- Ru2MoTi3 [P4/mmm, No. 123]: DFT-PBEsol C33 368.6 GPa, C44 79.08 GPa, Hill-averaged Poisson ratio 0.320, speed of sound (longitudinal, polycrystalline) 6.312 km s⁻¹, polycrystalline transverse sound velocity 3.246 km s⁻¹, Debye temperature derived from elastic moduli 443.6 K
- BaSrIn2I6 [R3]: DFT-r2SCAN C33 13.89 GPa, C44 4.74 GPa, Hill-averaged Poisson ratio 0.396, speed of sound (longitudinal, polycrystalline) 2.058 km s⁻¹, polycrystalline transverse sound velocity 0.852 km s⁻¹, Debye temperature derived from elastic moduli 78.02 K
- MgHf4Zn [P4/mmm]: DFT-PBEsol C33 93.25 GPa, C44 81.04 GPa, Hill-averaged Poisson ratio 0.271, speed of sound (longitudinal, polycrystalline) 3.728 km s⁻¹, polycrystalline transverse sound velocity 2.090 km s⁻¹, Debye temperature derived from elastic moduli 253.0 K
- Al8LaMg3 [P3m1, No. 156]: HISS C33 127.6 GPa, C44 37.15 GPa, Hill-averaged Poisson ratio 0.274
- Zr2Ga [I4/mcm]: DFT-r2SCAN C33 192.3 GPa, C44 87.01 GPa, Hill-averaged Poisson ratio 0.262, speed of sound (longitudinal, polycrystalline) 5.345 km s⁻¹, polycrystalline transverse sound velocity 3.037 km s⁻¹, Debye temperature derived from elastic moduli 368.1 K
- SnInScF6 [P3, No. 143]: vdW-DF-C09 C33 26.76 GPa, C44 15.75 GPa, Hill-averaged Poisson ratio 0.293
- IrCaP [I4_1md, No. 109]: DFT-PBEsol C33 231.2 GPa, C44 40.14 GPa, Hill-averaged Poisson ratio 0.350, speed of sound (longitudinal, polycrystalline) 4.811 km s⁻¹, polycrystalline transverse sound velocity 2.311 km s⁻¹, Debye temperature derived from elastic moduli 290.9 K
- BiLaBa [I4/mmm, No. 139]: DFT-PBEsol C33 56.14 GPa, C44 12.22 GPa, Hill-averaged Poisson ratio 0.311, speed of sound (longitudinal, polycrystalline) 2.712 km s⁻¹, polycrystalline transverse sound velocity 1.421 km s⁻¹, Debye temperature derived from elastic moduli 140.6 K
- Pd2LaSrAs2 [P-3m1, No. 164]: DFT-PBEsol C33 107.0 GPa, C44 33.77 GPa, Hill-averaged Poisson ratio 0.319, speed of sound (longitudinal, polycrystalline) 4.241 km s⁻¹, polycrystalline transverse sound velocity 2.185 km s⁻¹, Debye temperature derived from elastic moduli 258.4 K
- SnGe4S3Te2 [R3m]: DFT-PBEsol C33 53.40 GPa, C44 23.07 GPa, Hill-averaged Poisson ratio 0.282, speed of sound (longitudinal, polycrystalline) 3.799 km s⁻¹, polycrystalline transverse sound velocity 2.091 km s⁻¹, Debye temperature derived from elastic moduli 241.5 K
- CsMgTlCl6 [P312]: DFT-PBEsol C33 18.20 GPa, C44 6.23 GPa, Hill-averaged Poisson ratio 0.327, speed of sound (longitudinal, polycrystalline) 2.760 km s⁻¹, polycrystalline transverse sound velocity 1.399 km s⁻¹, Debye temperature derived from elastic moduli 146.2 K
- AlCoHf [P-62m, No. 189]: DFT-PBEsol C33 179.2 GPa, C44 102.9 GPa, Hill-averaged Poisson ratio 0.339, speed of sound (longitudinal, polycrystalline) 4.953 km s⁻¹, polycrystalline transverse sound velocity 2.444 km s⁻¹, Debye temperature derived from elastic moduli 331.4 K
- Nb2AlC [Cm, No. 8]: DFT-PBEsol (remark: doubtful: it relaxed to a cell whose proportions differ from the given one's by over 8%) C33 309.3 GPa, C44 139.0 GPa, Hill-averaged Poisson ratio 0.233, speed of sound (longitudinal, polycrystalline) 7.271 km s⁻¹, polycrystalline transverse sound velocity 4.290 km s⁻¹, Debye temperature derived from elastic moduli 582.8 K [experimental value: Nb2AlC (211 MAX phase, P63/mmc): longitudinal speed of sound = 7165 m/s, transverse speed of sound = 4306 m/s; Nb2AlC (P63/mmc): Poisson's ratio = 0.21 (polycrystal, ultrasonic speeds of sound), Debye temperature = 540 K (polycrystal, calorimetric, low-temperature heat capacity)]
- zinc indium sulfide [P-42m, No. 111]: DFT-r2SCAN C33 60.96 GPa, C44 34.58 GPa, highest Γ-point phonon frequency of the simulation cell 336.2 cm⁻¹, Hill-averaged Poisson ratio 0.279, speed of sound (longitudinal, polycrystalline) 4.307 km s⁻¹, polycrystalline transverse sound velocity 2.384 km s⁻¹
- Ti5RuFe4 [P4/mmm]: DFT-r2SCAN C33 432.2 GPa, C44 91.82 GPa, Hill-averaged Poisson ratio 0.267, speed of sound (longitudinal, polycrystalline) 7.134 km s⁻¹, polycrystalline transverse sound velocity 4.022 km s⁻¹, Debye temperature derived from elastic moduli 565.7 K
- Ca3GeN3 [R-3, No. 148]: DFT-PBEsol C33 134.1 GPa, C44 54.39 GPa, Hill-averaged Poisson ratio 0.226, speed of sound (longitudinal, polycrystalline) 6.615 km s⁻¹, polycrystalline transverse sound velocity 3.938 km s⁻¹, Debye temperature derived from elastic moduli 516.0 K
- CsGeSbBr6 [P312, No. 149]: DFT-r2SCAN C33 12.10 GPa, C44 4.94 GPa, Hill-averaged Poisson ratio 0.358, speed of sound (longitudinal, polycrystalline) 2.177 km s⁻¹, polycrystalline transverse sound velocity 1.023 km s⁻¹, Debye temperature derived from elastic moduli 99.00 K
- Zn3Pd2Sc [P6/mmm, No. 191]: DFT-PBEsol C33 250.1 GPa, C44 45.87 GPa, Hill-averaged Poisson ratio 0.332
- Pt3Rh2 [I4/mmm, No. 139]: DFT-PBEsol C33 404.9 GPa, C44 134.8 GPa, Hill-averaged Poisson ratio 0.326, speed of sound (longitudinal, polycrystalline) 4.940 km s⁻¹, polycrystalline transverse sound velocity 2.509 km s⁻¹, Debye temperature derived from elastic moduli 344.0 K
- BaGe3 [I4/mmm, No. 139]: DFT-r2SCAN C33 110.7 GPa, C44 34.48 GPa, Hill-averaged Poisson ratio 0.227, speed of sound (longitudinal, polycrystalline) 3.947 km s⁻¹, polycrystalline transverse sound velocity 2.346 km s⁻¹, Debye temperature derived from elastic moduli 266.2 K [experimental value: Debye temperature = 266 K (polycrystal, calorimetric, normal-state heat capacity)]
- MoTa2 [P-3m1, No. 164]: DFT-PBEsol C33 301.0 GPa, C44 63.51 GPa, Hill-averaged Poisson ratio 0.387, speed of sound (longitudinal, polycrystalline) 4.493 km s⁻¹, polycrystalline transverse sound velocity 1.933 km s⁻¹, Debye temperature derived from elastic moduli 254.1 K
- ordered Ta0.75Nb0.25Ru [P4/mmm, No. 123]: DFT-PBEsol C33 355.0 GPa, C44 77.01 GPa, Hill-averaged Poisson ratio 0.353
- Al6Ga4PdAgLi6 [P-62m, No. 189]: DFT-PBEsol C33 107.6 GPa, C44 19.54 GPa, highest Γ-point phonon frequency of the simulation cell 376.6 cm⁻¹, mixing enthalpy with respect to P-62m Li3PdGa2Al3 and P-62m Li3AgGa2Al3 0.273 meV atom⁻¹, Hill-averaged Poisson ratio 0.273, speed of sound (longitudinal, polycrystalline) 5.238 km s⁻¹
- AuRhBa2N [P4/mmm, No. 123]: DFT-HSE06 C33 258.2 GPa, C44 18.51 GPa, Hill-averaged Poisson ratio 0.296, speed of sound (longitudinal, polycrystalline) 3.626 km s⁻¹, polycrystalline transverse sound velocity 1.951 km s⁻¹, Debye temperature derived from elastic moduli 222.0 K
- CuRuCaSi2 [I-4m2, No. 119]: DFT-PBEsol C33 190.8 GPa, C44 75.75 GPa, Hill-averaged Poisson ratio 0.279, speed of sound (longitudinal, polycrystalline) 6.096 km s⁻¹, polycrystalline transverse sound velocity 3.375 km s⁻¹, Debye temperature derived from elastic moduli 444.2 K
- SnNb4C2P [P-6m2, No. 187]: DFT-PBEsol C33 320.2 GPa, C44 130.8 GPa, Hill-averaged Poisson ratio 0.272, speed of sound (longitudinal, polycrystalline) 6.630 km s⁻¹, polycrystalline transverse sound velocity 3.713 km s⁻¹, Debye temperature derived from elastic moduli 505.3 K
- BiIn2LiS2 [I-4m2, No. 119]: DFT-PBEsol C33 29.70 GPa, C44 17.92 GPa, Hill-averaged Poisson ratio 0.332, speed of sound (longitudinal, polycrystalline) 3.120 km s⁻¹, polycrystalline transverse sound velocity 1.563 km s⁻¹, Debye temperature derived from elastic moduli 174.8 K
- TaHfSe [P4/nmm, No. 129]: rVV10 C33 61.47 GPa, C44 29.52 GPa, Hill-averaged Poisson ratio 0.233
- La3Ni7Cu2 [C2/m]: DFT-PBEsol (remark: doubtful: it relaxed to a cell whose proportions differ from the given one's by over 8%) C33 200.1 GPa, C44 35.54 GPa, Hill-averaged Poisson ratio 0.357, speed of sound (longitudinal, polycrystalline) 4.518 km s⁻¹, polycrystalline transverse sound velocity 2.128 km s⁻¹, Debye temperature derived from elastic moduli 289.6 K
- Ti4MnRh3 [P4/mmm]: DFT-PBEsol C33 259.2 GPa, C44 63.51 GPa, Hill-averaged Poisson ratio 0.365, speed of sound (longitudinal, polycrystalline) 5.945 km s⁻¹, polycrystalline transverse sound velocity 2.741 km s⁻¹, Debye temperature derived from elastic moduli 381.8 K
- MoPt3Cu2 [P4/mmm]: DFT-PBEsol C33 298.8 GPa, C44 131.7 GPa, Hill-averaged Poisson ratio 0.312, speed of sound (longitudinal, polycrystalline) 4.864 km s⁻¹, polycrystalline transverse sound velocity 2.542 km s⁻¹, Debye temperature derived from elastic moduli 353.1 K
- LaMo2Si2C [P4/mmm]: DFT-HSE06 C33 313.6 GPa, C44 103.9 GPa, Hill-averaged Poisson ratio 0.234